Simulation summary

| formula | symmetry | system | method | result | measured |
|---|---|---|---|---|---|
| Tl2BiP2S7 | C2/c | - | HSEsol | computed E_g^dir 2.88 eV | - |
| orthorhombic PtSi | - | - | optB86b-vdW | cell length a 5.649 Å; unit cell dimension b 3.619 Å; c-axis lattice parameter 5.961 Å | a = 5.93 Å (oP8, on the paper's own axes) |
| C1 Ni1 O3 | R3̄c | - | r²SCAN+rVV10 | spin moment at the Ni site 1.66 Bohr magnetons | ordered moment = 1.9 μB (for Ni, at 4.5 K, by neutron diffraction, on a powder) |
| CaTe2O5 | P21/c | - | PBE | computed E_gap 3.47 eV | - |
| B2 FeAl | - | - | vdW-DF2 | V/N 12.3 Å³ per atom | volume = 12.32 Å³/atom (diffraction) |
| B4 K2 O7 | P1̄ | structure from r2SCAN relaxation | diffusion Monte Carlo | crystal cohesive energy 6.07 eV per atom | - |
| B2 TmCd | - | - | vdW-DF-cx | V/N 24.0 Å³ per atom | volume = 24.21 Å³/atom (diffraction) |
| Zn2PN3 | Cmc21 | - | HSE06+D3 | computed E_g^dir 5.15 eV | - |
| B1 Na1 O2 | R3̄c | - | r²SCAN+rVV10 | formation energy from the elements -2.46 eV per atom | formation enthalpy = -977 kJ/mol, or -2.531 eV/atom (298 K) |
| Ir1 Sn2 | Fm3̄m | - | LAK | cell length a 6.447 Å | a = 6.338 Å (fluorite type) |
| Ba1 F4 Zn1 | Cmc2₁ | - | r²SCAN+D4 | formation energy from the elements -3.43 eV per atom | - |
| Rh3 Ti1 | Pm3̄m | - | r²SCAN0 | cell length a 3.788 Å | a = 3.823 Å (AuCu3 type, alloys with 73 to 80 at.% Rh) |
| neighborite (NaMgF₃) | - | - | HSE06 | computed E_g^dir 9.25 eV | - |
| ZnWO4 | P2/c | - | PBE0 | computed E_gap 5.28 eV | - |
| FeB-type YPt | Pnma | - | r²SCANh | cell length a 7.044 Å; unit cell dimension b 4.494 Å; c-axis lattice parameter 5.560 Å | - |
| aragonite CaCO3 | Pnma | - | LDA | cell length a 5.520 Å; unit cell dimension b 4.876 Å; c-axis lattice parameter 7.820 Å | a = 7.15, b = 8.48, c = 4.13 Å (diffraction, on the paper's own axes) |
| hexagonal La2O3 | P-3m1 | - | revPBE | formation energy from the elements -3.25 eV per atom | formation enthalpy = -428.7 kcal/mol (hexagonal, 298.15 K) |
| C2 Ni1 Y1 | Amm2 | - | vdW-DF3-opt2 | cell length a 3.570 Å; unit cell dimension b 4.497 Å; c-axis lattice parameter 5.984 Å | a = 3.572, b = 4.507, c = 6.032 Å (single crystal, 320 K, single-crystal X-ray diffraction, on the paper's own axes) |
| bütschliite K₂Ca(CO₃)₂ | - | - | PBEsol | cell length a 5.364 Å; c-axis lattice parameter 18.022 Å | a = 5.382, c = 18.156 Å (diffraction) |
| rock-salt CsH | Fm-3m | - | r²SCANh | computed E_gap 3.26 eV | band gap = 4.4 eV (at zero pressure) |
| distorted inverse spinel LiCuVO₄ | - | - | r²SCAN | crystal cohesive energy 5.10 eV per atom | - |
| B3 Ca4 Gd1 O10 | Cm | - | PBE0 | formation energy from the elements -3.09 eV per atom | - |
| sillenite-type Bi₁₂GeO₂₀ | - | - | r²SCAN+D4 | second-order elastic constant C33 135 GPa; second-order elastic constant C44 27.2 GPa; second-order elastic constant C66 27.2 GPa | C44 = 25.5 GPa (single crystal, constant electric field) |
| paramelaconite (Cu₄O₃) | - | structure from r2SCAN relaxation | r²SCAN0 | computed E_gap 3.72 eV | Cu4O3 (paramelaconite, I41/amd): optical gap = 1.75 eV (298 K, approximate, sputtered film, direct allowed transition assumed, Tauc plot) |